DFT results

When bismuth at the lead position (Bi<sub>Pb</sub>) (4-fold site) in PbZnSSe in #156 (1 in every 8 substituted) is calculated with PBE+D3(BJ), the a-axis lattice constant is 3.924 angstrom, the c-axis lattice parameter is 15.17 angstrom, the average of the 4 shortest interatomic distances from the doping site is 2.790 angstrom and the atomic volume change ΔΩ/Ω<sub>0</sub> is 0.163 %.
We ran PBE on CoWP in #62 and found that its a-axis lattice constant is 5.789 angstrom, its lattice parameter b is 3.754 angstrom, its c-axis lattice parameter is 6.744 angstrom, its density is 12.41 g cm⁻³, its average nearest-neighbour interatomic distance is 2.252 angstrom and its average nearest-neighbor distance around W (CN = 15) is 2.766 angstrom.
When InAlPAs in R3m (under +3% of biaxial strain in the (0001) plane (on the ordered crystal's own axes)) is calculated with PBEsol, the a-axis lattice constant is 4.195 angstrom and the c-axis lattice parameter is 19.73 angstrom.
When MgZnIn<sub>4</sub>O<sub>8</sub> in #216 is calculated with r2SCAN, the a-axis lattice constant is 8.948 angstrom.
When silicon at the antimony position (Si<sub>Sb</sub>) in LiSrSb in #62 (1 in every 8 substituted) is calculated with r2SCAN, the a-axis lattice constant is 8.000 angstrom, the lattice parameter b is 4.826 angstrom, the c-axis lattice parameter is 8.438 angstrom, the average of the 10 shortest interatomic distances from the doping site is 3.182 angstrom and the atomic volume change ΔΩ/Ω<sub>0</sub> is -1.659 %.
When Cr<sub>3</sub>Si in #223 is calculated with PBEsol, the a-axis lattice constant is 4.464 angstrom. When it is measured, a = 4.558 Å (cubic).
When zinc at the gallium position (Zn<sub>Ga</sub>) in GaP in #156 (1 in every 18 substituted) is calculated with PBEsol, the a-axis lattice constant is 3.828 angstrom, the c-axis lattice parameter is 6.310 angstrom, the average of the 4 shortest interatomic distances from the doping site is 2.335 angstrom and the atomic volume change ΔΩ/Ω<sub>0</sub> is -0.303 %.
We ran PBEsol on phosphorus at the germanium position (P<sub>Ge</sub>) in GeSi<sub>5</sub> in #2 (1 in every 4 substituted) and found that its a-axis lattice constant is 3.866 angstrom, its lattice parameter b is 6.685 angstrom, its c-axis lattice parameter is 10.15 angstrom, its average of the 4 shortest interatomic distances from the doping site is 2.357 angstrom and its atomic volume change ΔΩ/Ω<sub>0</sub> is -1.512 %.
We ran PBE on Pb substituting for Ga (site 1 of 2) in InGa3N4 in Amm2 (under -0.5% of biaxial strain in the (010) plane ({110} on the underlying cubic axes), 8.33% Pb) and found that its a-axis lattice constant is 3.285 angstrom, its lattice parameter b is 6.756 angstrom, its c-axis lattice parameter is 9.334 angstrom, its average of the 4 shortest interatomic distances from the doping site is 2.268 angstrom and its atomic volume change ΔΩ/Ω<sub>0</sub> is 1.740 %.
We ran r2SCAN on Ta2NbC3 in P-6m2 and found that its a-axis lattice constant is 3.711 angstrom and its c-axis lattice parameter is 13.21 angstrom.
We ran PBEsol on tin at the indium position (Sn<sub>In</sub>) in CuAu-I ordered In<sub>0.5</sub>Ga<sub>0.5</sub>As in #115 (25% Sn doping) and found that its a-axis lattice constant is 4.172 angstrom, its c-axis lattice parameter is 5.943 angstrom, its average of the 4 shortest interatomic distances from the doping site is 2.664 angstrom and its atomic volume change ΔΩ/Ω<sub>0</sub> is 1.851 %.
When IrNiSi<sub>2</sub> in #26 is calculated with PBE, the a-axis lattice constant is 3.300 angstrom, the lattice parameter b is 5.979 angstrom, the c-axis lattice parameter is 5.432 angstrom, the density is 9.517 g cm⁻³, the average nearest-neighbour interatomic distance is 2.345 angstrom and the minimum distance between any two atoms is 2.320 angstrom.
We ran PBE on B substituting for Si in Ge5Si in Imm2 (20% B) and found that its a-axis lattice constant is 3.990 angstrom, its lattice parameter b is 11.99 angstrom, its c-axis lattice parameter is 5.667 angstrom, its average of the 4 shortest interatomic distances from the doping site is 2.148 angstrom and its atomic volume change ΔΩ/Ω<sub>0</sub> is -2.998 %.
When Fe3NiB2 in Fmm2 is calculated with PBEsol, the a-axis lattice constant is 4.164 angstrom, the lattice parameter b is 7.036 angstrom, the c-axis lattice parameter is 7.094 angstrom, the density is 7.920 g cm⁻³, the average nearest-neighbour interatomic distance is 2.118 angstrom and the average nearest-neighbor distance around Fe (CN = 15) is 2.458 angstrom.
When HfTiGe<sub>2</sub>O<sub>8</sub> in #71 is calculated with r2SCAN, the a-axis lattice constant is 5.935 angstrom, the lattice parameter b is 6.439 angstrom and the c-axis lattice parameter is 6.551 angstrom.
When ZrTiSe<sub>2</sub>Te<sub>2</sub> in #6 is calculated with PBE+D3(BJ), the a-axis lattice constant is 6.249 angstrom, the lattice parameter b is 3.691 angstrom and the c-axis lattice parameter is 6.381 angstrom.
When GeSSe in #164 is calculated with r2SCAN+D3(BJ), the a-axis lattice constant is 3.500 angstrom and the c-axis lattice parameter is 12.04 angstrom.
We ran PBE on iron at the tin position (Fe<sub>Sn</sub>) (next to 5 S and 1 Se) in ordered SnS<sub>1.5</sub>Se<sub>0.5</sub> in #46 (1 in every 8 substituted) and found that its a-axis lattice constant is 7.620 angstrom, its lattice parameter b is 10.52 angstrom, its c-axis lattice parameter is 7.360 angstrom, its average of the 6 shortest interatomic distances from the doping site is 2.351 angstrom and its atomic volume change ΔΩ/Ω<sub>0</sub> is -3.003 %.
When BaSi in #63 is calculated with PBEsol, the a-axis lattice constant is 4.951 angstrom, the lattice parameter b is 11.89 angstrom, the c-axis lattice parameter is 4.082 angstrom, the density is 4.572 g cm⁻³, the average nearest-neighbour interatomic distance is 2.910 angstrom and the minimum distance between any two atoms is 2.464 angstrom. As measured, it has a = 5.028, b = 11.929, c = 4.131 Å (diffraction, on the paper's own axes) and a density of 4.433 g/cm³ (X-ray).
When Ru<sub>2</sub>FeSi in #225 is calculated with PBE, the a-axis lattice constant is 5.903 angstrom, the density is 9.237 g cm⁻³, the average nearest-neighbour interatomic distance is 2.556 angstrom and the minimum distance between any two atoms is 2.556 angstrom.
We ran r2SCAN+D3(BJ) on rhombohedral Sb<sub>2</sub>Se<sub>3</sub> and found that its a-axis lattice constant is 4.022 angstrom, its c-axis lattice parameter is 28.91 angstrom, its density is 5.909 g cm⁻³, its average nearest-neighbour interatomic distance is 2.828 angstrom and its mean interlayer spacing ⟨d⟩ is 9.636 angstrom. As measured, Sb2Se3 (Pnma) has a density of 5.81 g/cm³ (300 K). As measured, Sb2Se3 (R-3m) has a = 4.02 Å (film, 15 nm, RHEED).
When Pb2SnSeTe2 in Cm is calculated with r2SCAN, the a-axis lattice constant is 23.42 angstrom, the lattice parameter b is 4.495 angstrom, the c-axis lattice parameter is 7.892 angstrom, the density is 7.353 g cm⁻³, the average nearest-neighbour interatomic distance is 3.033 angstrom and the cell angle beta (conventional cell) is 109.4 deg.
We ran PBEsol on tin at the indium position (Sn<sub>In</sub>) in In<sub>2</sub>Al<sub>2</sub>S<sub>5</sub>O in #5 (12.5% Sn doping) and found that its a-axis lattice constant is 10.74 angstrom, its lattice parameter b is 6.146 angstrom, its c-axis lattice parameter is 6.413 angstrom, its average of the 6 shortest interatomic distances from the doping site is 2.616 angstrom and its atomic volume change ΔΩ/Ω<sub>0</sub> is 0.695 %.
We ran PBEsol on germanium at the phosphorus position (Ge<sub>P</sub>) in hexagonal Li<sub>3</sub>P in #194 (doped with 25% germanium and biaxially strained by +2% in the (0001) plane) and found that its a-axis lattice constant is 4.314 angstrom, its c-axis lattice parameter is 7.671 angstrom, its average of the 11 shortest interatomic distances from the doping site is 2.731 angstrom and its atomic volume change ΔΩ/Ω<sub>0</sub> is 2.328 %.